Simulation summary

compound; symmetry; method; remark; energy of formation [eV per atom]; experiment
InGa₂Sb₃; P3m1, #156; rev-vdW-DF2; doubtful: it includes the strain energy of another functional's geometry; -0.1; -
Cs₃NiF₅; P4/mbm, #127; PBEsol; doubtful: it includes the strain energy of another functional's geometry; -2.4; -
Sb2TiScO6; Pmm2; PBEsol; -; -2.2; -
HfCo₆Ge₃Si₃; P6̄m2, #187; PBEsol; -; -0.5; -
alpha-quartz GeO2; P3121; PBE; -; -1.6; formation enthalpy = -557.82 kJ/mol (hexagonal, 298 K)
Ge₃C; P3m1, #156; PBE; -; 1.0; -
Al₂NP; P3m1, #156; SevenNet-l3i5 (machine-learned potential); -; -0.7; -
TaGeSi; I4mm, #107; r²SCAN; -; -0.2; -
VSeTe; P3̄m1, #164; optB88-vdW; doubtful: it includes the strain energy of another functional's geometry; -0.5; -
zinc(II) oxide; -; SCAN; doubtful: it includes the strain energy of another functional's geometry; -1.7; formation enthalpy = -83.17 kcal/mol (wurtzite)
GeSiO4; Immm; PBEsol; -; -2.2; -
InSi₂NbO₈; I4̄m2, #119; PBEsol; -; -2.6; -
In₃PBi₂; P3m1, #156; PET-OMat-S (machine-learned potential); -; 0.0; -
K₂Li₂AsBr; R3m, #160; r²SCAN; doubtful: it includes the strain energy of another functional's geometry; -0.9; -
ScCu2InO4; P312; PBEsol; -; -1.8; -
LiLuO₂; R3̄m, #166; LDA; -; -3.2; -
Ni₁₂LiAl₃; P4/mmm, #123; PBEsol; doubtful: it includes the strain energy of another functional's geometry; -0.3; -
silver antimony disulfide; Pmmm, #47; PBEsol; -; 0.0; AgSbS2 (phase not stated): formation enthalpy = -103 kJ/mol (298 K, EMF)
In5NP2As2; R3m; PET-MAD-S 1.6 (machine-learned potential); -; -0.2; -
iron ditelluride; P6₃/mmc, #194; MACE-MPA-0 (machine-learned potential); doubtful: it includes the strain energy of another functional's geometry; 0.0; FeTe2 (Pnnm): formation enthalpy = -17.2 kcal/mol (298 K)
CsRbCa₂I₆; P4/mmm, #123; PET-OMat-S+D3(BJ) (machine-learned potential); -; -1.9; -
PbSi₄C₅; I4̄, #82; PBEsol; -; 0.1; -
Hf₂Nb₃CN₄; Immm, #71; PBE; -; -1.3; -
HfTiO4; I-4m2; PBEsol; doubtful: it includes the strain energy of another functional's geometry; -3.3; HfTiO4 (orthorhombic alpha-PbO2 type, disordered, Pbcn): formation enthalpy = -2034 kJ/mol (powder, 298 K, oxide-melt solution calorimetry with tabulated oxide enthalpies)
RuCoPt2Si8; P2/m; r²SCAN; doubtful: it includes the strain energy of another functional's geometry; -0.4; -
ZrTaF₆; I4/mmm, #139; BLYP; doubtful: it includes the strain energy of another functional's geometry; -3.1; -
Hf2NbN3; P-3m1; PBE; doubtful: it includes the strain energy of another functional's geometry; -1.6; -
LaYSc2O6; P3m1; MACE-MPA-0 (machine-learned potential); -; -3.5; -
In₅Al₃P₄As₄; Cm, #8; SevenNet-l3i5+D3(BJ) (machine-learned potential); -; -0.3; -
Cd₅ZnO₆; P3̄m1, #164; PBE; doubtful: it includes the strain energy of another functional's geometry; -1.1; -
Li₄Au₂SnPb; R3m, #160; PBE; -; -0.5; -
Mo5Se6Te4; P3m1; SevenNet-0 (machine-learned potential); doubtful: it includes the strain energy of another functional's geometry; -0.5; -